First-principles data

According to DFT-PBEsol, Al5GaN6 (space group P4/mmm) has an enthalpy of formation of -1.21 eV atom⁻¹.
According to rev-vdW-DF2, ordered HgSe0.2Te0.8 (space group I4/mmm) has an incompressibility of 49 GPa.
At the DFT-PBE level, ordered Cd0.5Zn0.5Se0.5Te0.5 (space group R3m) ((0001)-plane biaxial strain: -1.6%) shows a relative change in the (0001) interplanar spacing of 1.108 %.
According to DFT-PBEsol, Li3Cd (space group Fm-3m) (uniaxial strain ε = +0.75% along [111]) has a calculated band gap Eg of 0.00 eV.
At the MACE-MPA-0+D3(BJ) (machine-learned potential) level, ordered Cd0.25Zn0.75O (space group R3m) ((0001)-plane biaxial strain: +0.75%) shows a strain energy of 0.868 meV per atom and an average in-plane stress (σxx + σyy)/2 (tensile > 0) of 1.399 GPa.
According to DFT (r2SCAN), LuNi2Si2 (space group I4/mmm) (-2% biaxial strain in the (001) plane) has a N(E) within ~0.2 eV of EF of 0.638 states/eV per atom, a strain energy of 8.574 meV per atom and an average in-plane stress (σxx + σyy)/2 (tensile > 0) of -4.487 GPa.
According to MACE-MPA-0 (machine-learned potential), Hf4Ti4Si5 (space group Cmmm) ((001)-plane biaxial strain: -1.5%) (remark: doubtful: it relaxed to a cell whose proportions differ from the given one's by over 8%) has a strain energy of 1.632 meV per atom and an average in-plane stress (σxx + σyy)/2 (tensile > 0) of -0.987 GPa.
According to DFT-PBEsol, calcium difluoride (CaF2) (space group Pnma) has an enthalpy of formation of -3.93 eV atom⁻¹. Measurements on CaF2 (Fm-3m) find a formation enthalpy of -290.3 kcal/mol.
According to DFT (r2SCAN), TaMoC2 (space group P-3m1) has a N(E) within ~0.2 eV of EF of 0.555 states/eV per atom and a mean magnitude of the group velocity on the Fermi surface of 4.023 10⁵ m/s.
At the DFT (r2SCAN) level, W2MoGeSi5 (space group Cm) (+3% biaxial (001) strain at constant perpendicular cell length) shows a N(E) within ~0.2 eV of EF of 0.092 states/eV per atom, a strain energy of 41.33 meV per atom and an average in-plane stress (σxx + σyy)/2 (tensile > 0) of 14.90 GPa.
According to DFT-PBE, Ti3Si3N8 (space group P-6) has a calculated band gap Eg of 1.93 eV.
According to PET-OMat-S (machine-learned potential), SnSi3O8 (space group C2/m) (+1% biaxial strain in the (010) plane) has a strain energy of 2.213 meV per atom and an average in-plane stress (σxx + σyy)/2 (tensile > 0) of 3.751 GPa.
At the hybrid DFT (HSE06) level, BaCaFeNbO6 (space group F-43m) (remark: not the ground state) shows a calculated band gap Eg of 2.74 eV.
According to PBE+D3(BJ), ReSTe (space group P-6m2) (at 8 GPa) has a volume per atom of 18.0 Å³ per atom. Experiment gives ReSTe (F-43m) at ambient pressure a volume of 21.11 Å³/atom (296 K, diffraction).
According to revPBE, GaAl5P6 (space group Cm) (remark: doubtful) has an electron band mass of 0.35 m₀.
According to PBE+D3(BJ), Sn3Se4Te2 (space group P-3m1) ((0001)-plane biaxial strain: +1%) has a volume per atom of 27.1 Å³ per atom.
According to hybrid DFT (HSE06), a two-dimensional crystal of Bi3SbTe6 has an ionization energy of 5.52 eV.
According to PBE+U, Ba2MnFeO5 (space group Fmmm) has an enthalpy of formation of -2.40 eV atom⁻¹.
At the WC level, RbInSe (space group Cmcm) (lattice parameters set to RbAuSe values) shows a calculated band gap Eg of 0.00 eV.
At the DFT-PBE level, Hg2ZnSTe2 (space group P3m1) (lattice parameters set to Cd2ZnSTe2 values) shows a calculated band gap Eg of 0.00 eV.
According to r2SCAN+D3(BJ), VReSTe3 (space group P3m1) (at 4 GPa) has a relative volume change of -8.406 %.
According to PET-OMat-S (machine-learned potential), tetragonal zirconium oxide sulfide ((001)-plane biaxial strain: +1.5%) has a strain energy of 5.744 meV per atom and an average in-plane stress (σxx + σyy)/2 (tensile > 0) of 4.420 GPa.
According to DFT-PBE, KScNb2O6 (space group P4/mmm) has a ρ of 4.740 g/cm3, a nearest-neighbor distance averaged over all atoms of 2.147 Å, an a of 4.019 Å, a cell parameter along the c axis of 7.936 Å and an average nearest-neighbor distance at the 6-coordinate Nb site of 2.006 Å.
According to PET-OMat-S (machine-learned potential), MnPd2Sb (space group Pm-3m) has a volume per atom of 17.2 Å³ per atom. In the lab, MnPd2Sb (Fm-3m) shows a volume of 16.48 Å³/atom (diffraction).
At the DFT-PBEsol level, rock-salt tin monoarsenide (space group Fm-3m) shows a volume per atom of 23.3 Å³ per atom.
At the LAK level, TaPO5 (space group C2/c) shows a volume per atom of 12.6 Å³ per atom. Experimentally, TaPO5 (P21/c) has a volume of 14.08 Å³/atom (diffraction).
At the SevenNet-l3i5 (machine-learned potential) level, CsAlSiO4 (space group P63) shows an enthalpy of formation of -2.78 eV atom⁻¹.
According to revPBE, matlockite-type SrFCl (space group P4/nmm) (+2.4% biaxial strain in the (001) plane, other dimensions held) has a calculated lowest direct band-gap energy E_dir of 6.163 eV.
At the PBE+U level, MgFeGaO4 (space group Ccc2) shows a total magnetic moment per atom of 0.00 μB/atom.
According to PBE+U, Na3VS2O9 (space group P2_1/m) has an enthalpy of formation of -2.16 eV atom⁻¹.
According to DFT-PBEsol, aluminum orthotantalate (AlTaO4) (space group I-4m2) has a ρ of 6.556 g/cm3, a nearest-neighbor distance averaged over all atoms of 1.935 Å, an a of 3.810 Å, a cell parameter along the c axis of 9.491 Å and an average nearest-neighbor distance at the 6-coordinate Al site of 1.935 Å. As measured, AlTaO4 (alumotantite, Pbcn) has a density of 7.47 g/cm³.
At the non-SCC DFTB (tight binding) level, silicon(IV) oxide (SiO2) (space group Ima2) shows a volume per atom of 16.8 Å³ per atom. When SiO2 (P3221) is measured, the volume is 12.58 Å³/atom (298 K, diffraction).